Compound & Space group & Case & observed & Functional & Remark & Result \\
\hline
h-YMnO$_3$ & P6$_3$cm & lattice parameters and atomic positions from r2SCAN+U & optical gap 1.35 eV (powder, absorption edge) & LC-ωPBE & - & computed least direct gap 7.99 eV \\
Ba$_2$NiWO$_6$ & Fm$\bar{3}$m & - & a = 8.064 Å (diffraction) & r²SCAN0 & - & lattice constant a 8.040 Å \\
rock-salt YS & - & - & shear modulus 48.88 GPa (single crystal, isotropic average of ultrasonic single-crystal elastic constants), Young's modulus 125.5 GPa (single crystal, isotropic average of ultrasonic single-crystal elastic constants), Poisson's ratio 0.284 (NaCl type, polycrystal), C11 250 GPa, C12 20 GPa & revTPSS & - & isotropic shear modulus 46.3 GPa; isotropic Young's modulus 120 GPa; isotropic Poisson's ratio 0.296; elastic constant C11 250 GPa; elastic constant C12 22.5 GPa; elastic constant C13 22.5 GPa \\
Au$_2$HfAl & Fm$\bar{3}$m & - & - & BEEF-vdW & - & energy of formation -0.43 eV per atom \\
fluorite CdF2 & Fm-3m & - & shear modulus 33.01 GPa (fluorite, 295 K, Hill average of single-crystal constants, ultrasonic pulse), Poisson's ratio 0.36 (fluorite, 295 K, Hill average of single-crystal constants, ultrasonic pulse), C11 182.7 GPa (fluorite, single crystal, 300 K, ultrasonic), C12 66.2 GPa (fluorite, single crystal, 295 K) & AM05 & - & isotropic shear modulus 29.2 GPa; isotropic Young's modulus 79.9 GPa; isotropic Poisson's ratio 0.369; elastic constant C11 176 GPa; elastic constant C12 64.5 GPa; elastic constant C13 64.5 GPa \\
orthorhombic PbBr$_2$ & - & - & formation enthalpy -278.7 kJ/mol (standard enthalpy quoted from a thermochemical table) & HSE06+D3 & - & energy of formation -0.99 eV per atom \\
Pd$_2$HfIn & Fm$\bar{3}$m & - & - & HSE06+D3 & - & volume 16.8 Å³ per atom \\
Ba$_3$GeS$_5$ & Pnma & - & volume 27.49 Å³/atom (296 K, diffraction) & r²SCAN0 & - & volume 27.8 Å³ per atom \\
Na$_2$In$_2$GeSe$_6$ & Cc & - & band gap 2.47 eV (monoclinic) & rev-vdW-DF2 & - & computed least direct gap 1.29 eV \\
rutile GeO$_2$ & - & - & a = 4.395, c = 2.86 Å (X-ray diffraction) & GGA-PBE & - & lattice constant a 4.487 Å; lattice constant c 2.905 Å \\
TmPO4 & I41/amd & - & - & PBE+D3 & the highest polar mode's & TO phonon at Γ 1034 cm⁻¹ \\
spinel LiTi2O4 & Fd-3m & - & LiTi2O4 (Fd-3m): highest zone-centre phonon 625 cm⁻¹ (at 294 K, by Raman scattering, on a single-crystalline film) & r²SCAN+U, harmonic & without LO-TO splitting & top optical phonon 637 cm⁻¹ \\